Q: What does MS-B86bl give for D019 Fe3Ge?
A: The DOS within ~0.4 eV of E_F is 0.567 states/eV per atom, the spin polarization P close to the Fermi level is -13.35 % and the largest local spin magnetic moment μ_spin is 2.238 μ_B.
In experiments on it, the ordered moment is 2 μB (hexagonal kagome, Mn3Sn type, for Fe).

Q: What does TM give for the Te_Cl defect (site 3 of 4) in Cl4Sr in P-1 (1 of 24 replaced) (remark: doubtful: it includes the strain energy of another functional's geometry)?
A: The energy of substitution is 0.71 eV.

Task: estimate the HSE06 result for Al3CoCu2Hf2Zr in Amm2.
Answer: computed band-gap energy 0.00 eV

Task: estimate the r²SCAN result for the Ti_Zn defect in chalcopyrite As2GeZn in I-42d (1 of 8 replaced).
Answer: net μ_spin per cell 2 μ_B and largest local spin magnetic moment μ_spin 1.283 μ_B

Q: What does PBEsol give for the Mg_Hf[0] defect in Al2HfMg in P4/mmm (32-atom simulation cell, with respect to the elemental phases)?
A: The defect formation energy is 1.36 eV.

Task: estimate the SevenNet-l3i5 (machine-learned potential) result for GeSi5Ta3 in C2.
Answer: formation energy per atom -0.43 eV/atom

Q: What does PBEsol give for Ag2HgOSiTe3 in Cm (remark: doubtful: the gap is so narrow that the bands may be inverted)?
A: The hole effective mass (harmonic mean over directions) is 0.301 m_e.

Q: What does PBEsol give for Zr6FeAs2 in P-62m?
A: The atomic volume is 18.7 Å^3/atom.